Calculated properties

Na2Bi4O7 (P-1) by r2SCAN+rVV10 → formation energy per atom -1.32 eV atom⁻¹
hexagonal magnesium boronitride by r2SCAN → V/N 12.4 A^3/atom [experiment: volume = 12.46 Å³/atom (diffraction)]
FeAs4 (C2/m), temperature: 300 by HSE06 → lattice thermal conductivity (LTC) along the highest-LTC direction, HSE06-BTE, 300 K 37.52 W/(m K), directionally averaged lattice thermal conductivity κL of the isotopically pure crystal at room temperature from the HSE06 phonon BTE 30.97 W/(m K), 4ph share of the total scattering rate of heat-carrying phonons at room temperature (HSE06 phonon BTE) 3.5 %, mean free path above which phonons carry half of the heat at room temperature (Boltzmann transport, HSE06) 87.6 nm, a-axis lattice thermal conductivity at room temperature (BTE, HSE06) 31.36 W/(m K), BTE-calculated LTC along the b axis at room temperature using HSE06 37.52 W/(m K)
α-samarium metaborate by HSE06 (remark: 4f levels left out) → calculated smallest direct gap 7.55 eV, calculated energy gap including spin-orbit interaction 7.43 eV
ZnInGaTe4 (I-4) by HSE06 → calculated smallest direct gap 1.79 eV, calculated energy gap including spin-orbit interaction 1.48 eV
FeSbTe (P21/c) by r2SCAN+rVV10 → magnetic moment per atom 0.00 μB/atom
CsP3O8 (P-3) by HSE06 → calculated Eg 7.29 eV
Mn3Ir5 (Cmmm) by Meep, on r2SCAN → wire grid polarizer contrast ratio at 365 nm 37.2 dB, transmission of the wire grid at 365 nm 72 %
calcium difluoride (CaF2) (Fm-3m) by Boltzmann equation in r2SCAN → proportion of κL due to wave-like phonon tunnelling at room temperature (Boltzmann equation, r2SCAN) 5.00 %, max-to-min anisotropy ratio of the phonon thermal conductivity at room temperature from r²SCAN BTE calculations 1.00, lattice contribution to the thermal conductivity along the least conducting axis at room temperature, calculated by solving the BTE with the r²SCAN functional 10.93 W/(m K), average phonon linewidth-to-frequency ratio at room temperature from the Boltzmann transport equation with r2SCAN 2.60 %, average κL at room temperature (BTE, r2SCAN) 10.93 W/(m K), r²SCAN κl,avg at room temperature and grain size d = 20 nm 6.5 W/(m K) [experiment: thermal conductivity = 10 W/(m K) (cubic)]
AgRhS2 (P21/m) by r2SCAN+rVV10 → V/N 19.1 A^3/atom
strontium diazide (Sr(N3)2) (Fddd) by r2SCANh → calculated smallest direct gap 4.92 eV, calculated energy gap including spin-orbit interaction 4.88 eV, density 2.74 g/cm^3, ΔE vs. competing phases 82 meV per atom [experiment: density = 2.73 g/cm³]
Bi2TeS2 (R3m) by an optimally tuned hybrid (PBE-based) → short-range HFX fraction αSR (tuned) 20.7 %, ⟨r²⟩ − ⟨r⟩² of the Wannier function used for tuning 5.02 Å²
Cd4TeSe3 (P-43m) by B3LYP → formation energy per atom -0.76 eV atom⁻¹
Zn2Al3CrO8 (R-3m) by r2SCAN+U → formation energy per atom -2.80 eV atom⁻¹
CaLaMgSbO6 (Pc) by r2SCAN → formation energy per atom -2.87 eV atom⁻¹
CaGa2Te4 (I422) by r2SCAN+rVV10 → bulk elastic modulus 32 GPa